Calculations on Rb2PdCl4 in No. 123 (+2.4% equibiaxial strain in (001), other strain components zero) with DFT-PBE yield a mean nearest-neighbor separation of 2.664 Å, a shortest center-to-vertex distance in the Pd coordination polyhedron of 2.339 Å and a longest Pd–X distance (X = first-shell neighbor) of 2.339 Å.
With MACE-MPA-0 (machine-learned potential), we obtain for Ga3AlAs3Sb in No. 8 a formation enthalpy of -0.32 eV atom⁻¹.
With DFT (LDA), we obtain for Ta2WCN2 in No. 6 (+2.4% biaxial strain parallel to (010)) a DOS near EF (about ±0.2 eV) of 0.155 states/eV per atom.
With DFT-PBE, we obtain for NaLaZr2O6 in P4/mmm (remark: doubtful) an electron effective mass m* of 0.58 m_0.
Calculations on ZrTi5N6 in No. 12 (under uniaxial strain of +1.5% in the [100] direction) with MS2 yield a DOS near EF (about ±0.4 eV) of 0.404 states/eV per atom.
Calculations on ordered GaTe0.25Se0.75 in No. 156 with PBE+D3(BJ) yield a C13 of 11.70 GPa, a C33 of 35.96 GPa, a C44 of 11.66 GPa and a νH of 0.234.
Calculations on MnSn2 in No. 140 (under uniaxial strain of -0.5% in the [100] direction) with DFT-PBE yield a net magnetization of 0.72 μB per atom.
Calculations on ordered Ge1.5Si1.5N4 in No. 6 (under uniaxial strain of +1.5% in the [100] direction) with DFT-PBEsol (remark: doubtful) yield a directionally averaged hole effective mass (harmonic mean) of 1.447 m_0.
With rigid-ion Morse (force field), we obtain for Mg4Zn3O7 in No. 166 (R-3m configuration, 29% heteroatomic pairs) a V/N of 9.3 Å³/atom.
With MACE-MPA-0 (machine-learned potential), we obtain for Ta2Nb4C3 in No. 12 (C2/m configuration, 50% heteroatomic pairs) a bulk modulus B of 252 GPa.
Calculations on cubic Nb3Sn with DFT-PBE (remark: doubtful: it includes the strain energy of another functional's geometry) yield a formation enthalpy of -0.13 eV atom⁻¹. Measurements on NbSn0.3333 (alloy, Pm-3n) find a formation enthalpy of -21.59 kJ/mol (298 K, Knudsen effusion mass spectrometry at high temperature).
Calculations on CrTiCN in No. 8 (under uniaxial strain of +3.6% in the [010] direction) with LAK yield a net magnetization of 0.00 μB per atom.
Calculations on NaInTe2 in No. 140 (pressure: 1 GPa) with MACE-MPA-0 (machine-learned potential) yield a V/N of 31.0 Å³/atom. When NaInTe2 (I4/mcm) at ambient pressure is measured, the volume is 31.53 Å³/atom (diffraction).
Calculations on ordered Hf0.5Ti0.5Ge in No. 65 (+2.25% biaxial strain parallel to (100)) with DFT-PBEsol yield a lattice parameter a of 3.725 Å, a unit-cell edge length b of 4.870 Å, a lattice parameter c of 7.642 Å, a density ρ of 8.903 g/cc, a mean nearest-neighbor separation of 2.637 Å and a shortest center-to-vertex distance in the Hf coordination polyhedron of 2.732 Å.
Calculations on ordered W0.5Mo0.5 in No. 65 with PET-OMat-S (machine-learned potential) yield a V/N of 16.0 Å³/atom.
With SCAN, we obtain for ordered Ga0.5Al1.5O3 in No. 155 (R32 configuration, 38% heteroatomic pairs) (remark: doubtful: it includes the strain energy of another functional's geometry) a ΔE vs. R3 order of 1.310 meV atom⁻¹.
With DFT-PBEsol, we obtain for a two-dimensional structure of WSeTe (uniaxial strain εyy = +2%, y in-plane and ⊥ shortest lattice vector) a lattice parameter a of 3.366 Å, a unit-cell edge length b of 5.940 Å, a mean nearest-neighbor separation of 2.589 Å, a thickness excluding van der Waals radii of 3.740 Å, a shortest center-to-vertex distance in the W coordination polyhedron of 2.529 Å and a longest W–X distance (X = first-shell neighbor) of 2.717 Å.
With DFT-PBEsol, we obtain for ZrPbGeSiO8 in No. 3 a calculated Eg (direct) of 1.646 eV.
Calculations on B2NP in No. 187 with rev-vdW-DF2 yield a lowest optical phonon frequency at Γ (imaginary shown as negative) of -222.4 cm^-1.
With MACE-MPA-0+D3(BJ) (machine-learned potential), we obtain for AlPS4 in No. 23 (+1.6% biaxial strain parallel to (001)) (remark: doubtful: it relaxed to a cell whose proportions differ from the given one's by over 8%) a ΔE vs. the undeformed cell of 2.365 meV atom⁻¹ and a mean biaxial stress (tension positive) of 0.973 GPa.
Calculations on KO3Br in No. 160 (under uniaxial strain of +2.4% in the [1-100] direction) with DFT-PBE yield a V/N of 18.7 Å³/atom. When unstrained KO3Br (R3m) is measured, the volume is 16.95 Å³/atom (diffraction).
With DFT-PBE, we obtain for Al5PAs2Sb2 in No. 8 an electron effective mass m* of 0.37 m_0.
Calculations on LaGaAl2Sb4 in No. 8 with DFT-PBEsol yield a DOS near EF (about ±0.2 eV) of 0.086 states/eV per atom.
Calculations on CsLaMoO5 in No. 129 (pressure: 9 GPa) with PET-MAD-S 1.6 (machine-learned potential) yield a V/N of 15.8 Å³/atom.